Simulation summary

Crystal; Symmetry; measured; Functional; E_form [eV atom⁻¹]
V2Mn2Fe2Si5; Ibam; -; r²SCAN; -0.4
NiMn3C; Pm-3m, no. 221; -; r²SCAN; 0.0
Ru3P4; C2/c, no. 15; -; r²SCAN+rVV10; -0.5
TiCa3O5; P4/nmm, no. 129; -; r²SCAN; -3.3
Ni2SiO5; C2/m, no. 12; -; r²SCAN+U; -1.8
RePdP2; P21/m; -; r²SCAN+rVV10; -0.4
AlK3Sb2; Ibam, no. 72; -; r²SCAN+rVV10; -0.6
V5Li8S14; P21/m, no. 11; -; r²SCAN; -1.2
GaLiSi2As4; I-4, no. 82; -; r²SCAN; -0.3
ReHgO3; Pn-3, no. 201; -; r²SCAN+rVV10; -1.2
Bi2CaSiO6; P212121, no. 19; -; r²SCAN; -2.3
Sr2NiSi; R3m; -; r²SCAN+rVV10; -0.4
RhW3P2; P42/mmc, no. 131; -; r²SCAN+rVV10; -0.2
CuSbSe2; Pm, no. 6; CuSbSe2 (Pnma): formation enthalpy -98.49 kJ/mol (powder, 298 K, EMF); r²SCAN+rVV10; -0.2
GaLaTeO6; Pna21, no. 33; -; r²SCAN; -2.2
Co2Li2Na4O5; P42/mnm, no. 136; -; r²SCAN+U; -1.4